compound	space group	system	theory	V/N [Å^3/atom]	lab value
Sn5Ge3O8	Imm2	+0.75% biaxial strain in the (001) plane	rVV10	18	-
NbTiGe2	Cmmm	-	vdW-DF-C09	16	-
Hf3GeO8	Pmmm	-	r²SCAN	12	-
Heusler InAg2Li	-	-	r²SCAN	18	volume 17.72 Å³/atom (diffraction)
NbHfO4	P-4m2	-1.2% uniaxial strain along [110]	GGA-PBE	11	-
In2PSb	R3m	-1% biaxial strain in the (0001) plane	PET-OMat-S (machine-learned potential)	31	-
ScLuTi2O6	P-3m1	-	GGA-PBE	12	-
antiperovskite Sr3PbO	Pm-3m	-	optB88-vdW	27	volume 27.32 Å³/atom (diffraction)
ordered In0.5Ga0.5N	P3m1	+1.2% biaxial strain in the (0001) plane	GGA-PBEsol	14	-
Pt	-	-	GGA-PBEsol	15	volume 15.09 Å³/atom (diffraction)
InNa	Fd-3m	-	PBE+D3(BJ)	24	volume 24.63 Å³/atom (diffraction)
1T-HfSe2	-	-	optB88-vdW	26	-
AsSbSe2Te	P2/m	-	rev-vdW-DF2	27	-
NbTa6C7	Immm	+2% biaxial strain in the (010) plane	r²SCAN	12	-
MgHgO2	P3m1	-	GGA-PBEsol	14	-
HfNi5	F-43m	-	r2SCAN+rVV10	12	-
ordered GaSe0.25S0.75	P3m1	-	DFT-LDA	22	-
TiTlCsF6	P3m1	-2% uniaxial strain along [11-20]	PET-OMat-S (machine-learned potential)	20	-
Pb3SSeTe	P3m1	-	DFT-LDA	28	-
PdCoGe2	P21	-	GGA-PBEsol	14	-
AlIn2As3	P3m1	-1.2% uniaxial strain along [11-20]	GGA-PBEsol	26	-
GaAlP2	P3m1	at 0.5 GPa	PET-OMat-S (machine-learned potential)	21	-
SnGe2N4	Imma	+0.75% biaxial strain in the (001) plane	GGA-PBE	11	-
Al2CuRu	Cmme	-	vdW-DF-C09	13	-